First-principles data

formula & symmetry & case & method & remark & result & experiment \\
\hline
monoclinic C10H10Br2N2Pd & C2/m & - & r2SCAN+SOC & - & hole effective mass (harmonic mean over directions) 4.827 mₑ & - \\
tetragonal Ga2La4O & I4/mmm & - & MACE-MPA-0 (machine-learned potential) & - & lowest optical-branch frequency at the BZ center (negative for an imaginary mode) 34.01 cm⁻¹ & - \\
TiVN2 & R-3m & - & DFT-LDA & - & DOS within ~0.2 eV of E_F 0.583 states/eV per atom & - \\
rhombohedral OSn3 & R32 & - & MACE-MPA-0 (machine-learned potential) & doubtful: it relaxed to a cell whose proportions differ from the given one's by over 8% & enthalpy of formation -0.4 eV/atom & - \\
LiMgFeO3 & Imm2 & -0.75% uniaxial strain along [001] & LMBJ & - & magnetic moment per atom 0.0 μ_B/atom & - \\
orthorhombic GeSe & - & -1.5% equibiaxial strain in (001) & rev-vdW-DF2 & - & V/N 23 Å³/atom & unstrained GeSe (Pnma): volume 22.91 Å³/atom (diffraction) \\
Sr2FeCuO4 & C2/m & at 1.5 GPa & r2SCAN meta-GGA & - & theoretical min. direct gap 1.219 eV & - \\
tetragonal Rh8V & I4/mmm & - & GFN1-xTB (tight binding) & - & V/N 13 Å³/atom & - \\